DFT results

* TiNb2Mo9 intermetallic (space group Immm): HSEsol average volume per atom 15 Å³ per atom
* TiNbCo5Al intermetallic (space group Pmm2): r2SCAN meta-GGA average volume per atom 12 Å³ per atom
* O'3-NaNiO2 (space group C2/m), -0.75% biaxial strain in the (001) plane: DFT-LDA average volume per atom 9 Å³ per atom; vs measured: unstrained NaNiO2 (C2/m): volume 9.98 Å³/atom (diffraction)
* lithium cadmium indium selenide LiCdInSe3 (space group Cm): r2SCAN meta-GGA average volume per atom 27 Å³ per atom
* C19H14F6N2 (space group P-1), at 0.5 GPa: rVV10 average volume per atom 10 Å³ per atom; vs measured: C19H14F6N2 (P-1) at ambient pressure: volume 10.38 Å³/atom (90 K, diffraction)
* Ta7In intermetallic (space group Cmmm), at 9 GPa: r2SCAN meta-GGA average volume per atom 18 Å³ per atom
* magnesium tin oxide MgSn2O3 (space group C2/m), -2% biaxial strain in the (001) plane: r²SCAN+D3(BJ) average volume per atom 16 Å³ per atom
* calcium lead selenide CaPb2Se3 (space group I4/mmm): HSE06 hybrid DFT average volume per atom 28 Å³ per atom
* CuP2MoSe6 (space group C2): r²SCAN+rVV10 average volume per atom 23 Å³ per atom
* Pb2HgSnTeSe3 (space group Pm), at 1.5 GPa: DFT (PBEsol) average volume per atom 27 Å³ per atom
* Ru2Nb2C3 (space group C2/m), +1% biaxial strain in the (010) plane: DFT (PBEsol) average volume per atom 12 Å³ per atom
* barium zinc gallium germanide BaZnGa2Ge (space group C2): PET-OMat-S (machine-learned potential) average volume per atom 23 Å³ per atom
* Pd7Pb intermetallic (space group Fm-3m), at 4 GPa: BEEF-vdW average volume per atom 16 Å³ per atom
* calcium cobalt copper boride CaCo3CuB (space group P6/mmm), +1.5% biaxial strain in the (0001) plane: PET-OMat-S (machine-learned potential) average volume per atom 13 Å³ per atom
* cadmium titanium oxide CdTiO3 (space group Pnma): MACE-MPA-0 (machine-learned potential) average volume per atom 11 Å³ per atom; vs measured: CdTiO3 (Pna21): volume 11.03 Å³/atom (diffraction)
* SrGeBr6 (space group R-3m): DFT (PBEsol) average volume per atom 36 Å³ per atom
* BiSbAs2 (space group R3m): rev-vdW-DF2 average volume per atom 28 Å³ per atom
* B2 TiRu (space group Pm-3m), +0.75% uniaxial strain along [111]: DFT-LDA average volume per atom 14 Å³ per atom; vs measured: unstrained TiRu (Pm-3m): volume 14.47 Å³/atom (diffraction)
* L12 Pt3In (space group Pm-3m), +1.6% uniaxial strain along [110]: PET-OMAD-S (machine-learned potential) average volume per atom 16 Å³ per atom; vs measured: unstrained Pt3In (Pm-3m): volume 15.86 Å³/atom (diffraction)
* YFeIn intermetallic (space group C2/m), at 6 GPa: HSE06 hybrid DFT (remark: doubtful: it relaxed to a cell whose proportions differ from the given one's by over 8%) average volume per atom 21 Å³ per atom
* yttrium cobalt tungsten oxide Y2CoWO6 (space group R-3), spins ferromagnetic: r2SCAN meta-GGA average volume per atom 12 Å³ per atom
* gold aluminum carbide Au2Al2C3 (space group R3m): DFT-LDA average volume per atom 13 Å³ per atom
* 24R-SiC: PET-OMat-S (machine-learned potential) average volume per atom 10 Å³ per atom; vs measured: volume 10.37 Å³/atom (24-layer polytype, diffraction)
* C4H12Si (space group Pnma), at 8 GPa: rVV10 average volume per atom 7 Å³ per atom
* magnesium lutetium oxide Mg2Lu2O5 (space group P63/mmc): MACE-MPA-0 (machine-learned potential) average volume per atom 14 Å³ per atom
* Co3Ni2Cu2 intermetallic (space group C2/m): EAM (force field) average volume per atom 11 Å³ per atom
* RbCN5O2 (space group Cc): HSE06 hybrid DFT average volume per atom 16 Å³ per atom; vs measured: volume 14.79 Å³/atom (100 K, diffraction)
* A15 Cr3Ge, -1% uniaxial strain along [111]: r2SCAN meta-GGA average volume per atom 12 Å³ per atom
* CrP2 (space group P-6m2): SCAN average volume per atom 14 Å³ per atom
* hafnium aluminum carbide Hf2Al2C (space group R-3m): r2SCAN meta-GGA average volume per atom 18 Å³ per atom
* erbium titanium nitride ErTi3N4 (space group P63/mmc): r2SCAN meta-GGA average volume per atom 10 Å³ per atom
* EuNi2Ga intermetallic (space group P63/mmc): DFT (PBEsol) average volume per atom 17 Å³ per atom